IrBr$_2$I$_2$ (space group Cmmm)
functional: rev-vdW-DF2
average volume per atom: 28.7 Å3/atom

NbMo2Se2Te4 (space group P3m1)
functional: rVV10
near-Fermi-level density of states (DOS, window half-width ≈ 0.2 eV): 0.572 states/eV per atom

RbZnSeH (space group R-3m)
functional: PET-OMAD-S (machine-learned potential)
VRH shear modulus G: 18.05 GPa
Hill-averaged Young's modulus: 45.53 GPa
stiffness matrix element C11: 57.29 GPa
stiffness matrix element C12: 25.97 GPa
stiffness matrix element C13: 19.30 GPa
stiffness matrix element C33: 45.91 GPa

CdPo (space group F-43m)
functional: r2SCAN meta-GGA
remark: without LO-TO splitting
top zone-centre optical mode: 119 1/cm

KAuSe (space group P4/nmm)
functional: r2SCAN meta-GGA
average volume per atom: 25.9 Å3/atom
expt.: KAuSe (Cmcm): volume = 29.27 Å³/atom (diffraction)

ZrPtS$_4$ (space group P2/m), +2% biaxial strain in (100), no Poisson relaxation
functional: rev-vdW-DF2
electron effective mass m*: 0.45 m₀

LaFBr$_2$ (space group R3m), same cell size and shape as LaFI$_2$
functional: HSE06+D3
hole effective mass m$_h$* harmonically averaged over directions: 2.260 m₀

H$_3$GaNF$_3$ (space group Aem2), +2.25% isotropic strain within the (010) plane
functional: r2SCAN meta-GGA
lattice parameter a: 5.578 Å
cell parameter along the b axis: 5.367 Å
c: 9.838 Å
mass per unit volume: 3.241 g/cc
average distance from each atom to its closest neighbor: 1.462 Å
shortest F–neighbor distance in the first coordination shell: 1.857 Å
expt.: H3GaNF3 (Aem2): a = 5.446, b = 5.446, c = 9.866 Å (diffraction, on the paper's own axes)